When tetragonal Cu2 Mg1 O4 (space group I41/a, tetragonal) is calculated with LDA (remark: doubtful: it includes the strain energy of another functional's geometry), the energy of formation is -1.45 eV/atom.
When monoclinic As2 H2 K3 Rb1 Zn2 (space group Pm, monoclinic) (-2.4% uniaxial strain along [001]) is calculated with LDA, the volume is 24.0 Å³/atom.
We ran SevenNet-l3i5 (machine-learned potential) on orthorhombic Cr1 Pt4 V1 (space group Pmmm, orthorhombic) (-1.5% uniaxial strain along [010]) and found that its energy relative to the unstrained cell is 0.591 meV/atom and its uniaxial stress, positive in tension is -0.834 GPa.
When rhombohedral Mg2 Se5 Zn3 (space group R3m, rhombohedral) (on the lattice of Mg2Zn3S5) is calculated with r2SCAN+D3(BJ), the calculated smallest direct gap is 2.766 eV.
When tetragonal Ag1 As2 In3 S2 (space group P-4m2, tetragonal) (at 4.5 GPa) is calculated with r2SCAN, the lowest optical phonon at the zone centre (negative if imaginary) is 18.99 cm⁻¹.
We ran HSE06 on TaNbMo2P4 (space group Pmm2) and found that its calculated band gap is 0.00 eV.
We ran r2SCAN on tetragonal Mn1 Pt4 (space group I4/m, tetragonal) and found that its volume is 15.2 Å³/atom.
We ran MACE-MPA-0 (machine-learned potential) on SrCaS2 (space group R-3m) and found that its lowest optical phonon at the zone centre (negative if imaginary) is 119.0 cm⁻¹.
When tetragonal In3 Ti4 W1 (space group P4/mmm, tetragonal) is calculated with rMS-RPBEl, the density of states within about 0.2 eV of the Fermi level is 0.778 states/eV per atom.
When Cu (space group Fm-3m) (-1% uniaxial strain along [110]) is calculated with EAM (force field), the volume is 11.8 Å³/atom. Measurements on unstrained Cu (Fm-3m) find a volume of 11.83 Å³/atom (diffraction).
We ran PET-OMat-S (machine-learned potential) on tetragonal La1 N2 S1 Ta1 (space group P4mm, tetragonal) and found that its volume is 18.1 Å³/atom.
When TiAlN2 (space group P4/mmm) is calculated with PET-OMAD-S (machine-learned potential), the shear modulus (Hill average) is 180.2 GPa, the Young's modulus (Hill average) is 427.7 GPa, the highest zone-centre vibration of the computed cell is 626.1 cm⁻¹, the energy of mixing from AlN and TiN in the Fm-3m structure is 160.2 meV/atom, the Poisson's ratio (Hill average) is 0.187 and the longitudinal speed of sound in a polycrystal is 9.921 km/s. In experiments on Ti0.5Al0.5N (alloy), the Young's modulus is 450 GPa (film, approximate, sputtered coating, residual stress -1.5 GPa).
We ran PET-OMAD-S (machine-learned potential) on La3LuS4 (space group Cmmm) and found that its lowest optical phonon at the zone centre (negative if imaginary) is 57.12 cm⁻¹.
When tetragonal Bi2 Fe1 (space group I4/mcm, tetragonal) is calculated with HSE06 (remark: doubtful), the volume is 24.3 Å³/atom.
We ran r2SCAN on hexagonal Co1 Si1 Ti1 (space group P-62m, hexagonal) (remark: doubtful) and found that its resistivity from phonons at 300 K (in the basal plane) is 162.7 μΩ cm, its resistivity from phonons at 300 K (along c) is 52.56 μΩ cm, its electron-phonon coupling constant λ is 0.395 and its electrons' mean free path at 300 K is 2.185 nm.
We ran MACE-MPA-0 (machine-learned potential) on AgPdP (space group F-43m) and found that its longitudinal speed of sound in a polycrystal is 3.993 km/s, its transverse speed of sound in a polycrystal is 1.653 km/s and its elastic Debye temperature is 215.8 K.
When cubic BAs (space group F-43m, cubic) (-3% uniaxial strain along [001]) is calculated with PBEsol+D3, the energy relative to the unstrained cell is 9.275 meV/atom and the uniaxial stress, positive in tension is -7.094 GPa.
When tetragonal Cs1 Li2 Rb1 S2 (space group P4mm, tetragonal) is calculated with Hartree-Fock (remark: doubtful: the cell isn't fully relaxed; without LO-TO splitting), the top optical phonon is 384 cm-1.
When cubic Ru3 Ti1 (space group Pm-3m, cubic) is calculated with MS-PBEl, the volume is 14.0 Å³/atom.
When thortveitite-type Co2As2O7 (at 15 GPa) is calculated with vdW-DF2 (remark: doubtful: the cell isn't fully relaxed), the largest spin moment on one atom is 2.596 μB.
When orthorhombic Br3 Cl1 Hg1 Na2 (space group Amm2, orthorhombic) is calculated with LDA, the mean electron mass is 0.35 m_e.
When CoN (space group F-43m) (at 3 GPa) is calculated with HISS, the volume is 9.0 Å³/atom.
When tetragonal Al2 Pt1 (space group I4/mcm, tetragonal) is calculated with r2SCAN, the resistivity times mean free path, ρλ (along c) is 12.48 10⁻¹⁶ Ω m².
We ran PBEsol on rhombohedral Al1 In5 N6 (space group R3, rhombohedral) and found that its shear modulus (Hill average) is 61.80 GPa, its Young's modulus (Hill average) is 162.2 GPa, its elastic constant C11 is 234.0 GPa, its elastic constant C12 is 109.5 GPa and its elastic constant C13 is 91.61 GPa.
We ran PBEsol on orthorhombic Al2 As3 Ga2 P1 (space group Fmm2, orthorhombic) (+1.5% biaxial strain in the (001) plane) (remark: doubtful) and found that its mean electronic relative permittivity is 11.12 and its long-wavelength refractive index (mean over directions) is 3.334.
We ran rev-vdW-DF2 on orthorhombic Mg1 Y1 Zn4 (space group Immm, orthorhombic) and found that its energy of formation is -0.26 eV/atom.
When cubic Ga1 Pt7 (space group Fm-3m, cubic) is calculated with PBEsol, the longitudinal speed of sound in a polycrystal is 4.255 km/s, the transverse speed of sound in a polycrystal is 1.873 km/s and the elastic Debye temperature is 255.8 K.
We ran PET-OMat-S (machine-learned potential) on tetragonal Al2 Cu2 Ir1 Mo2 Ni1 (space group P-4m2, tetragonal) (remark: doubtful: it relaxed to a cell whose proportions differ from the given one's by over 8%) and found that its shear modulus (Hill average) is 51.93 GPa, its Young's modulus (Hill average) is 142.5 GPa, its elastic constant C11 is 244.1 GPa, its elastic constant C12 is 131.0 GPa, its elastic constant C13 is 173.1 GPa and its elastic constant C33 is 231.5 GPa.
When orthorhombic Al1 Te1 (space group Fmm2, orthorhombic) is calculated with LDA, the calculated band gap is 0.83 eV.
We ran AM05 on tetragonal Co2 Mn1 Pd1 (space group P4mm, tetragonal) (at 6 GPa) and found that its volume is 11.9 Å³/atom.
When hexagonal Au2 Mg1 Si2 Ti1 (space group P-6m2, hexagonal) is calculated with r2SCAN+D3(BJ)-ATM, the density of states within about 0.2 eV of the Fermi level is 0.289 states/eV per atom, the spin polarisation near the Fermi level is 38.40 % and the largest spin moment on one atom is 0.275 μB.
We ran r2SCAN+SOC on tetragonal Ag3 La1 Si1 (space group I4mm, tetragonal) and found that its volume is 21.2 Å³/atom.